LDA predicts that TaWTe4 (P-6m2) ((0001) biaxial strain, ε = -3%) has a cell volume per atom of 23.5 Å³ per atom.
PBEsol gives As (R-3m) a cell volume per atom of 19.5 Å³ per atom. When As (Cmce) is measured, the volume is 22.43 Å³/atom (diffraction).
revPBE+D3 predicts that α-CsCl (Pm-3m) (+0.5% biaxial strain in the (111) plane) has a cell volume per atom of 39.0 Å³ per atom. In the lab, unstrained CsCl (Pm-3m) shows a volume of 34.84 Å³/atom (diffraction).
PBE gives KPd2O3 (R-3m) (-0.5% biaxial strain in the (0001) plane) a cell volume per atom of 17.2 Å³ per atom. When unstrained KPd2O3 (R-3m) is measured, the volume is 16.66 Å³/atom (293 K, diffraction).
rev-vdW-DF2 predicts that CrVTe4 (P2/m) has a cell volume per atom of 25.2 Å³ per atom.
rVV10 predicts that MoReTe4 (P-6m2) (at 0.5 GPa) has a cell volume per atom of 26.5 Å³ per atom.
rev-vdW-DF2 predicts that ordered GeS0.5Se0.5 (Pmc21) has a cell volume per atom of 22.2 Å³ per atom.
PET-OMat-S (machine-learned potential) gives Ti5Nb2N7 (C2/m) (+2.25% biaxial strain in the (010) plane) a cell volume per atom of 10.3 Å³ per atom.
PBEsol predicts that NiAgCuIn (Pmmm) has a cell volume per atom of 14.5 Å³ per atom.
PBEsol predicts that ordered Zr0.5Ti0.5O2 (Cmmm) ((001) biaxial strain, ε = +1%) has a cell volume per atom of 11.7 Å³ per atom.
RPBE gives BaSnTi2O6 (Amm2) (remark: doubtful: it relaxed to a cell whose proportions differ from the given one's by over 8%) a cell volume per atom of 14.4 Å³ per atom.
PBE+D4 predicts that trigonal Se (P3221) has a cell volume per atom of 24.3 Å³ per atom. Experiment gives it a volume of 26.10 Å³/atom (diffraction).